Simulation summary

1. C20H8S2 (P21/c), at 4.5 GPa: r²SCAN+D3(BJ) (remark: doubtful: two programs disagree under rVV10) a-axis lattice constant 9.488 Å; vs measured: C20H8S2 (P21/c): a = 9.659, b = 4.373 Å (single crystal, 173 K, single-crystal X-ray diffraction, on the paper's own axes)
2. AlB4NSb4 (R3m), under 5 GPa pressure: r2SCAN a-axis lattice constant 3.613 Å, lattice parameter c 45.12 Å, theoretical density 5.580 g/cc, average nearest-neighbor distance 2.102 Å, mean distance between the Sb site and its first-shell neighbors 2.232 Å